DFT results

RbSbF6 in R-3 was studied in DFT-PBE, where its net magnetization equals 0.00 μB per atom.
Within DFT-r2SCAN, NbN in P-62m is found to have a calculated density of 7.75 g/cm³, a decomposition energy (negative if stable) of -103 meV per atom, an energy of cohesion of 6.95 eV per atom and a D(EF) of 0.12 per eV per atom. Experimentally, NbN (fcc, Fm-3m) has a density of 8.4 g/cm³ (298 K). Experimentally, NbN (phase not stated) has a cohesive energy of 7.51 eV per atom.
Within DFT-r2SCAN, Na2BeO2 in Ibam is found to have an average volume per atom of 10.1 Å³/atom. Measurements on Na2BeO2 (P21) find a volume of 11.89 Å³/atom (diffraction).
Zr5Si2O4S4 in I4/mmm was studied in DFT-PBE, where its calculated density equals 5.31 g/cm³, its decomposition energy (negative if stable) equals 36 meV per atom, its energy of cohesion equals 6.47 eV per atom and its D(EF) equals 0.08 per eV per atom.
Within r2SCAN+U, cubic perovskite LaCrO3 is found to have a calculated density of 6.82 g/cm³ and a decomposition energy (negative if stable) of 38 meV per atom. As measured, LaCrO3 (Pnma) has a density of 6.65 g/cm³ (theoretical full density).
Within DFT-r2SCAN, AgSO4 in P-1 is found to have an O2 release energy of 0.41 eV per molecule and a weight fraction released as O2 in the first step of 3.9 %.
Within DFT-r2SCAN, GdRu2P2 in I4/mmm is found to have a ΔEf of -1.11 eV per atom.
Within r2SCAN+U, K2FeO3 in Cmcm is found to have a calculated density of 2.81 g/cm³ and a decomposition energy (negative if stable) of 63 meV per atom.